Computed values

## AgCN (space group R3m, #160)
HSE06+D3 results
calculated Eg (direct): 5.221 eV

## In₂Al₃N₅ (space group R3m, #160)
DFT (PBEsol) results
remark: doubtful
relative permittivity εr (electronic contribution, averaged over directions): 6.031
directionally averaged long-wavelength refractive index: 2.456

## Ta₂CN (space group P3m1, #156), -1% biaxial strain in the (0001) plane
DFT (PBEsol) results
minimum optical phonon frequency ω_min at the Γ point (imaginary modes negative): 76.96 cm⁻¹

## BaSrCu₂Ga₂ (space group P3̄m1, #164)
DFT (PBEsol) results
minimum optical phonon frequency ω_min at the Γ point (imaginary modes negative): 56.91 cm⁻¹
phonon resistivity ρph perpendicular to c at T = 300 K: 30.91 μΩ-cm
phonon resistivity ρph parallel to c at T = 300 K: 65.39 μΩ-cm
electron-phonon coupling constant λ: 0.629
electron MFP at 300 K: 3.933 nm

## Mg₄RhCu (space group I422, #97)
HSEsol results
calculated bandgap: 0.00 eV

## Zr₃CuGa₅ (space group P6̄2m, #189)
HSE06 hybrid DFT results
calculated bandgap: 0.00 eV

## Lu₂O₂S (space group P6₃/mmc, #194)
DFT (PBEsol) results
remark: without LO-TO splitting
maximum zone-center phonon frequency (no LO-TO splitting): 537 cm⁻¹

## Hg₂ZnSe₃ (space group P3m1, #156), at 8 GPa
Stillinger-Weber (force field) results
minimum optical phonon frequency ω_min at the Γ point (imaginary modes negative): 40.87 cm⁻¹

## MgCdSTe (space group Pmm2, #25)
DFT (PBEsol) results
calculated Eg (direct): 1.059 eV

## Nb₃IrNi₂ (space group P4/mmm, #123), on the lattice of Nb3IrPt2
HSE06 hybrid DFT results
remark: without LO-TO splitting
maximum zone-center phonon frequency (no LO-TO splitting): 197 cm⁻¹

## ZnGa₂SiAs₄ (space group I4̄2m, #121), +2% biaxial strain in the (100) plane, other dimensions held
DFT (PBEsol) results
calculated Eg (direct): 0.459 eV

## Pb₃Sn₂S₅ (space group R3̄m, #166)
DFT (PBEsol) results
volume: 24.9 Å³/atom

## Cd2Zn2S3Te (space group P3m1)
PBE0 results
calculated Eg (direct): 1.058 eV

## Ca₂V₂O₇ (space group P1̄, #2), -1% biaxial strain in the (001) plane
SevenNet-l3i5 (machine-learned potential) results
strain energy: 1.291 meV per atom
avg. in-plane stress (+ = tension): -1.504 GPa

## NiPdIn4 (space group P4/mmm)
HSE06 hybrid DFT results
electronic DOS in a window of about ±0.2 eV centered on the Fermi energy: 0.310 states/eV per atom

## YZn₂Si₂ (space group C2/m, #12)
r2SCAN meta-GGA results
volume: 17.3 Å³/atom

## KO (space group P4₂/mnm, #136)
HSE06 hybrid DFT results
remark: doubtful: two programs disagree under PBEsol
volume: 21.7 Å³/atom
lab value: KO (Cmce): volume = 19.10 Å³/atom (diffraction)

## ZrSiC2 (space group Cm)
r2SCAN meta-GGA results
effective mass of electrons: 0.52 m_e

## YTaGe (space group P4/nmm, #129)
DFT (PBEsol) results
calculated bandgap: 0.00 eV

## Mn3Si2Al (space group Cmmm), on the lattice of Mn3Ga2Al
DFT (PBEsol) results
electronic DOS in a window of about ±0.2 eV centered on the Fermi energy: 0.597 states/eV per atom
degree of spin polarisation around EF: -40.24 %
largest on-site spin moment: 2.074 Bohr magnetons

## V₂BC (space group Amm2, #38)
HSE06 hybrid DFT results
volume: 8.4 Å³/atom

## MgRh5 (space group P-62m)
DFT (PBEsol) results
bulk modulus K: 218 GPa

## Pd₅GeSi₄ (space group P4/mmm, #123)
PET-MAD-S 1.6 (machine-learned potential) results
minimum optical phonon frequency ω_min at the Γ point (imaginary modes negative): 12.69 cm⁻¹

## ScInW₂O₈ (space group P3̄m1, #164), at 8 GPa
DFT (PBEsol) results
minimum optical phonon frequency ω_min at the Γ point (imaginary modes negative): -88.84 cm⁻¹
relative permittivity εr (electronic contribution, averaged over directions): 4.252
directionally averaged long-wavelength refractive index: 2.062
ne − no: -0.139